Computed values

Task: estimate the PET-MAD-S 1.6 (machine-learned potential) result for TaTe4 in P4/mcc.
Answer: cell volume per atom 30 Å³/atom
Experiment gives TaTe4 (P4cc) a volume of 28.89 Å³/atom (diffraction).

Q: What does HSE06 give for Al₄PAsSb₂ in P4̄m2, no. 115?
A: The cell volume per atom is 25 Å³/atom.

Task: estimate the r²SCAN result for Mo₂CaO₅ in P2₁/m, no. 11 (+3% biaxial strain in the (100) plane, other dimensions held).
Answer: min. optical phonon freq. at Γ (imag. as negative) -115.9 cm-1

Task: estimate the PET-OMAD-S+D3(BJ) (machine-learned potential) result for InSnAsSe in P3m1, no. 156.
Answer: K0 40 GPa

Task: estimate the LDA result for CaYCuSe3 in Cmcm.
Answer: calculated direct gap Eg,dir 1.208 eV

Q: What does GAM give for Ba2P in Pnnm?
A: The calculated VBM–CBM gap is 0.0 eV.

Task: estimate the WC result for PdNi₃ in Fmmm, no. 69.
Answer: calculated VBM–CBM gap 0.0 eV

Task: estimate the PBEsol result for calcium metatantalate (CaTa₂O₆) in C2/m, no. 12.
Answer: cell volume per atom 14 Å³/atom
As measured, CaTa2O6 (Pnma) has a volume of 12.41 Å³/atom (diffraction).

Task: estimate the PET-OMAD-S (machine-learned potential) result for Sn₂Al₃PtCa₃ in P6̄2m, no. 189.
Answer: C44 56.52 GPa, Hill-averaged Poisson ratio 0.226, vL (polycrystal) 4.722 km/s, transverse acoustic velocity vT in polycrystalline form 2.810 km/s and Debye characteristic temperature from elastic data 330.8 K

Q: What does r²SCAN give for TaRhP in P-62m?
A: The formation energy from the elements is -0.8 eV atom⁻¹.

Task: estimate the PBEsol result for lithium indium sulfide (LiInS₂) in P4̄m2, no. 115.
Answer: formation energy from the elements -1.0 eV atom⁻¹

Task: estimate the PBEsol result for NaPSe₂ in R3̄m, no. 166 (remark: doubtful).
Answer: εs 147